First-principles data

| Formula | Symmetry | Case | experiment | Method | Volume [Å³ per atom] |
|---|---|---|---|---|---|
| Ba₃Be₃As₂PH₃ | R3 | +1.6% isotropic strain within the (101̄0) plane | - | r²SCAN | 18.6 |
| MoAl8 | I4/mmm | - | - | HISS | 15.6 |
| NbPt₄Se₈Te₂ | P3m1 | - | - | r2SCAN+D3(BJ) | 22.4 |
| RhPtCu₂Al₂ | Fmm2 | - | - | r²SCAN | 14.3 |
| ordered Sn₀.₅Si₀.₁₂₅Ge₀.₃₇₅ | R3m | uniaxial [0001] strain of +1.5% | - | r²SCAN | 28.7 |
| ReSTe | F4̄3m | - | volume 21.11 Å³/atom (296 K, diffraction) | GGA-PBEsol | 21.0 |
| Ag₅PO₄F₂ | Amm2 | uniaxial [100] strain of +1.5% | - | SOGGA | 13.3 |
| W3Ge | Pm-3n | - | - | PET-OMAD-S (machine-learned potential) | 15.1 |
| ScHf₃C₂Te₂ | P3̄m1 | ordered, space group P3̄m1, 0% unlike pairs | - | r²SCAN | 17.7 |
| V₂InO₆ | C2/m | - | - | r²SCAN | 11.4 |
| InNbP2O8 | C2/m | at 6 GPa | - | r2SCAN+rVV10 | 12.4 |
| GaB₅P₆ | P3m1 | -3% isotropic strain within the (101̄0) plane | - | SevenNet-l3i5 (machine-learned potential) | 12.3 |